DFT results

Cs2 H4 Mg1 (I4/mmm), under biaxial strain of -1.2% in the (100) plane / MACE-MPA-0 (machine-learned potential) / energy relative to the unstrained cell: 0.809 meV/atom / mean in-plane stress, positive in tension: -0.568 GPa
TiGe (Imm2), on the lattice of SnGe / DFT (PBEsol) / density of states within about 0.2 eV of the Fermi level: 0.985 states/eV per atom / spin polarisation near the Fermi level: 28.82 % / largest spin moment on one atom: 1.167 μB
Cr3Fe3Ir2N2 (Fmmm) / PET-OMat-S (machine-learned potential) (remark: doubtful: the cell and its end members may not have kept one structure) / energy of mixing from Cr3IrN and Fe3IrN in the Pm-3m structure: -6.126 meV/atom
AlB2N3 (P-4m2), +0.5% biaxial strain in the (001) plane / DFT (PBEsol) / volume: 7 Å³ per atom
Cd2 S1 Se1 (P-4m2) / r2SCAN meta-GGA / lattice constant a: 4.251 Å / lattice constant c: 6.006 Å / density: 5.138 g/cm³ / mean distance to the nearest neighbour: 2.582 Å / shortest distance from Cd to its first shell of neighbours: 2.562 Å / longest distance from Cd to its first shell of neighbours: 2.644 Å
Ba2LaSbO6 (R-3) / PBEsol0 / computed smallest direct gap: 6.535 eV
silicon disulfide (P3221), external pressure of 4.5 GPa / HISS (remark: without LO-TO splitting) / highest zone-center phonon: 596 cm⁻¹; vs observed: SiS2 (bulk chain structure of edge-sharing tetrahedra, Ibam) at ambient pressure: highest zone-centre phonon 630 cm⁻¹ (Raman)
Ir5 Mo1 (Cmmm), same cell size and shape as CrIr5 / MACE-MPA-0 (machine-learned potential) (remark: without LO-TO splitting) / highest zone-center phonon: 209 cm⁻¹
Se2 Ta1 Te2 W1 (P3m1), under biaxial strain of +1% in the (0001) plane / HSE06 hybrid DFT / computed band gap: 0.0 eV
Mo3 N4 W1 (P3m1) / PET-OMat-S (machine-learned potential) / bulk modulus: 268 GPa
Al2 Ni3 Pd1 Ti2 (P-4m2), [001]–[100] shear strain: +4.5% / r2SCAN meta-GGA (remark: without LO-TO splitting) / highest zone-center phonon: 364 cm⁻¹
Ag1 Ni1 Sc2 (P4/mmm) / SevenNet-0 (machine-learned potential) (remark: without LO-TO splitting) / highest zone-center phonon: 232 cm⁻¹
PbB2S3F2 (P31m) / BEEF-vdW (remark: doubtful) / hole mass (harmonic mean over directions): 0.604 m_e
orthorhombic tridymite (silicon dioxide) (C2221), +0.8% [100] uniaxial strain / SCAN+rVV10 / energy relative to the unstrained cell: 0.061 meV/atom / uniaxial stress, positive in tension: 0.586 GPa
S1 Se5 Y4 (P-1) / r2SCAN meta-GGA (remark: doubtful) / hole mass (harmonic mean over directions): 0.487 m_e
Al8As3N5 (I-4m2) / r2SCAN meta-GGA / formation energy: -0.8 eV per atom